DFT results

derived from HSE06 and from r2SCAN's bands fitted to HSE06's (with spin-orbit coupling) predicts that Be2SiO4 [R-3] (temperature: 300, bands: hse06, carriers: holes, doping: 19) has a calculated fundamental gap including spin–orbit effects of 7.89 eV. When it is measured, the band gap is 8.5 eV (single crystal, 300 K, estimate from VUV reflection and luminescence excitation spectra).

PET-OMAD, Reuss's bound at 300 K (on a structure that the potential relaxed and DFT didn't) predicts that rhombohedral Rh2Te3 [R-3c] has a bulk modulus in the Reuss approximation at 300 K computed with a machine-learned force field of 97 GPa.